Simulation summary

We ran AM05 on cubic cesium potassium scandium hydride Cs$_{2}$KScH$_{6}$ (Fm$\bar{3}$m) and found that its calculated energy band gap is 2.72 eV. We ran DFT (PBEsol) on tetragonal hafnium cobalt nickel silicide HfCoNiSi$_{2}$ (I$\bar{4}$m2) and found that its DOS within ~0.4 eV of E$_{F}$ is 0.642 states/eV per atom, its spin polarization around the Fermi energy is 0.67 % and its largest local spin magnetic moment μ$_{spin}$ is 0.288 μB. We ran DFT (PBEsol) on cubic V (Im$\bar{3}$m) and found that its V/N is 13.0 Å^3/atom. When V (Im-3m) is measured, the volume is 13.73 Å³/atom (diffraction). We ran PBE+D3(BJ) on a 2D sheet of trigonal TiSSe (P3m1) (5L) and found that its DOS within ~0.2 eV of E$_{F}$ is 0.246 states/eV per atom. When trigonal intermetallic TaW$_{2}$(10$\bar{1}$0) (P$\bar{3}$m1) (3.9 Å thick layer) is calculated with DFT (r2SCAN) (remark: doubtful: it includes the strain energy of another functional's geometry), the surface energy σ is 3.45 J/m². We ran SevenNet-0 (machine-learned potential) on the (110) surface of Pd (Fm-3m) (21.9 Å film) and found that its surface energy σ is 1.39 J/m². When Pd (fcc, Fm-3m) is measured, the mean surface energy is 2.1 J/m². We ran MACE-MPA-0 (machine-learned potential) on the (10-10) surface of MnFe2 (P-3m1) (13.6 Å film) and found that its surface energy σ is 2.75 J/m². We ran DFT (PBEsol) on hexagonal hafnium molybdenum nitride HfMoN$_{2}$(11$\bar{2}$0) (P$\bar{6}$m2) (8.8 Å thick layer) and found that its mean NN distance is 2.105 Å, its geometric slab thickness excluding atomic radii is 7.495 Å and its minimum distance between any two atoms is 2.000 Å.